Crystal  Space group  System  measured  Theory  Result
Mg2SiO4  P-3m1  +2% biaxial strain in the (0001) plane  unstrained Mg2SiO4 (Pnma): volume = 10.37 Å³/atom (298 K, diffraction)  PET-OMAD-S (machine-learned potential)  volume per atom 10.8 A^3/atom
ScAlGe  P2_1/m  -  -  DFT (r2SCAN)  lattice parameter a 3.917 angstrom; b-axis lattice constant 5.521 angstrom; lattice parameter c 5.331 angstrom; mass density 4.476 g/cm³; mean NN distance 2.692 angstrom; average distance from Sc to its 9 nearest neighbors 2.931 angstrom